{"formula": "Li3Al3O2(CN2)4", "sg": "P-3m1, no. 164", "xc": "DFT (r2SCAN)", "magnetic moment [μB/atom]": 0.0}
{"formula": "Cs5MnS4", "sg": "I222", "xc": "DFT-PBE", "formation enthalpy [eV/atom]": -1.0}
{"formula": "palladium copper gallium arsenide (Pd4CuGaAs)", "sg": "P4/mmm, no. 123", "xc": "DFT (r2SCAN)", "formation enthalpy [eV/atom]": -0.4}
{"formula": "thallium chromium chloride (Tl3CrCl5)", "sg": "I4/mcm, no. 140", "xc": "r²SCAN+U+rVV10", "mass per unit volume [g/cm3]": 5.62, "decomposition energy ΔE_d (compound minus competing phases) [meV atom⁻¹]": 96}
{"formula": "LiFePdF6", "sg": "R3", "xc": "r²SCAN+U", "largest site-resolved magnetic moment [Bohr magnetons]": 4.03, "magnetisation μ_0M [T]": 0.31, "energetic preference for ferromagnetism over the lowest-lying alternative ordering [meV per magnetic atom]": 39}
{"formula": "VClF2", "sg": "C2/c, no. 15", "xc": "r²SCAN+U", "theoretical bandgap energy [eV]": 1.3}
{"formula": "cobalt vanadium selenide (Co3VSe4)", "sg": "R3m, no. 160", "xc": "r²SCAN+rVV10", "largest site-resolved magnetic moment [Bohr magnetons]": 1.77, "magnetisation μ_0M [T]": 0.00, "energetic preference for ferromagnetism over the lowest-lying alternative ordering [meV per magnetic atom]": -25}
{"formula": "potassium tantalum bromide (KTaBr6)", "sg": "F-43m, no. 216", "xc": "r²SCAN+rVV10", "G-modulus [GPa]": 6, "Young's modulus (Y) [GPa]": 15}
{"formula": "strontium lanthanum germanide (Sr3La2Ge3)", "sg": "P63/mcm, no. 193", "xc": "DFT (r2SCAN)", "formation enthalpy [eV/atom]": -0.7}
{"formula": "TmNiSi2", "sg": "Cmcm", "xc": "DFT-PBE", "average volume per atom [Å³/atom]": 16}
{"formula": "MnOF", "sg": "P41212, no. 92", "xc": "r²SCAN+rVV10", "magnetic moment [μB/atom]": 0.0}
{"formula": "CsNi2As2", "sg": "I4/mmm", "xc": "DFT (r2SCAN)", "mass per unit volume [g/cm3]": 5.80, "decomposition energy ΔE_d (compound minus competing phases) [meV atom⁻¹]": 21, "cohesive energy [eV/atom]": 3.60, "DOS at the Fermi level [per eV per atom]": 0.48}
{"formula": "Sc-Co compound Sc3Co", "sg": "Cmcm, no. 63", "xc": "DFT (LDA)", "mass per unit volume [g/cm3]": 4.32, "DOS at the Fermi level [per eV per atom]": 1.25}
{"formula": "lanthanum iron chloride (La2Fe2Cl)", "sg": "P63/mmc, no. 194", "xc": "DFT (r2SCAN)", "magnetic moment [μB/atom]": 0.0}
{"formula": "Hf-Ti-Ni-Os compound Hf2Ti3Ni2Os3", "sg": "Immm, no. 71", "case": "(010) slab, NM calculation", "xc": "DFT (r2SCAN)", "surface energy σ [J/m2]": 1.7}
{"formula": "Sr5Ni2Fe2O11", "sg": "I4/mmm", "xc": "r²SCAN+U", "formation enthalpy [eV/atom]": -2.2}
{"formula": "Zr-Pt-Al compound ZrPtAl", "sg": "Pnma, no. 62", "xc": "DFT (r2SCAN)", "average volume per atom [Å³/atom]": 18}
{"formula": "MgRu2ZnGa2Ge2", "sg": "Pmn21, no. 31", "xc": "DFT (r2SCAN)", "magnetic moment [μB/atom]": 0.0}
{"formula": "strontium zinc hafnium nitride (Sr2Zn2HfN4)", "sg": "R-3m, no. 166", "xc": "hybrid DFT (HSE06)", "theoretical lowest direct bandgap [eV]": 2.45}
{"formula": "Zr-Mn-Co-Ni compound ZrMnCoNi", "sg": "F-43m, no. 216", "xc": "DFT (r2SCAN)", "magnetic moment [μB/atom]": 1.5}
{"formula": "rubidium platinum arsenide (Rb2PtAs2)", "sg": "Cmcm, no. 63", "xc": "hybrid DFT (HSE06)", "formation enthalpy [eV/atom]": -0.6}
{"formula": "potassium copper gold chloride (K2CuAuCl6)", "sg": "C2/m, no. 12", "xc": "HSEsol", "average volume per atom [Å³/atom]": 27}
{"formula": "potassium copper vanadium selenide (KCu2VSe4)", "sg": "Ama2, no. 40", "xc": "DFT (r2SCAN)", "average volume per atom [Å³/atom]": 25, "experiment": "volume = 24.37 Å³/atom (293 K, diffraction)"}
{"formula": "Ca-La-Mg-Ag compound CaLa4MgAg4", "sg": "P4/m, no. 83", "xc": "DFT (r2SCAN)", "formation enthalpy [eV/atom]": -0.3}